CdF$_{6}$SnZn (P$\bar{4}$2$_{1}$m, tetragonal)
functional: r2SCAN meta-GGA
formation energy: -2.4 eV/atom

C16 FeZr$_{2}$, (110) surface plane, spin-unpolarized
functional: DFT (PBE)
surface energy: 1.8 J/m2

InSnF3 (P-1), against: Si
functional: G0W0 from r2SCAN
calculated band gap by G0W0: 3.72 eV

Ag$_{2}$MoO$_{4}$ (Fd$\bar{3}$m, cubic)
functional: r2SCAN meta-GGA
magnetic moment: 0.0 μB/atom

K on framework B in siliceous CHA zeolite with 0 Ge
functional: our DFT code (PBE-D3)
binding of CO2: 43.0 kJ/mol
density: 1.60 g/cm³
largest sphere that passes: 3.2 Å

BaI$_{4}$Li$_{2}$ (Cccm, orthorhombic), (111) surface plane
functional: r2SCAN+rVV10
surface energy: 0.2 J/m2

CsCl-type ITl (Pm$\bar{3}$m, cubic)
functional: r2SCAN+rVV10
formation energy: -0.7 eV/atom
lab value: ITl (Cmcm): formation enthalpy -31.1 kcal/mol (298 K)

Al$_{2}$CaGeO$_{6}$ (C2, monoclinic)
functional: r2SCAN meta-GGA
density: 3.98 g/cm³
energy above competing phases: 47 meV/atom
cohesive energy: 5.93 eV/atom

Mg3Nb6O9F2 (P-3m1)
functional: HSE06 with spin-orbit coupling
narrowing of HSE06's band gap by spin-orbit coupling: 0.00 eV

AlLa$_{3}$ (Pm$\bar{3}$m, cubic), (111) surface plane
functional: r2SCAN+rVV10
work function: 3.1 eV

ZnTe containing 10^16.89 Li atoms/cm³, grown at 1000 °C and anion richness 0.31 (0 = anion-poor, 1 = anion-rich)
functional: VASP (PBEsol)
log10 of the holes per cm³: 18.61
acceptor level: 0.0447 eV
log10 of the solubility per cm³: 21.09
supersaturation: -1.12 eV

MgZn7C4O16 (Pm)
functional: r2SCAN meta-GGA
magnetic moment: 0.0 μB/atom

BiTh2N2 (I4/mmm), (101) surface
functional: r2SCAN meta-GGA
surface energy: 0.9 J/m2

Ca$_{5}$FSb$_{3}$ (P6$_{3}$/mcm, hexagonal)
functional: r2SCAN meta-GGA
volume: 26 Å³/atom

orthorhombic perovskite AlO$_{3}$Sc, compare: mixture
functional: DFT-LDA
volume in LDA: 8.98 Å³ per atom
formation energy in LDA: -3.676 eV per atom
lab value: volume 9.30 Å³/atom (293 K, diffraction)

chalcopyrite CuInS2 (I-42d)
functional: HSE06 hybrid DFT
magnetic moment: 0.0 μB/atom

Br$_{2}$CSc$_{2}$ (R$\bar{3}$m, rhombohedral)
functional: HSE06 hybrid DFT
calculated least direct gap: 2.01 eV

BBr$_{2}$Ti$_{2}$ (R$\bar{3}$m, rhombohedral)
functional: rev-vdW-DF2
density: 4.92 g/cm³
energy above competing phases: 39 meV/atom
states at Fermi level: 0.33 per eV per atom

Ni6Si2B (P-62m)
functional: r2SCAN meta-GGA
magnetic moment: 0.0 μB/atom

ThHfN2 (R-3m)
functional: r2SCAN meta-GGA
volume: 14 Å³/atom

ordered Na$_{2}$W$_{0.625}$Mo$_{0.375}$O$_{4}$ (P$\bar{4}$3m, cubic)
functional: r2SCAN meta-GGA
magnetic moment: 0.0 μB/atom

SrCu (P63/mmc)
functional: DFT (PBE)
volume: 32 Å³/atom

CuTe$_{2}$Y (P6$_{3}$mc, hexagonal), (10$\bar{1}$1) surface plane
functional: r2SCAN+rVV10
surface energy: 0.6 J/m2

LuNaO$_{2}$ (C2/m, monoclinic)
functional: DFT (PBEsol)
formation energy: -2.8 eV/atom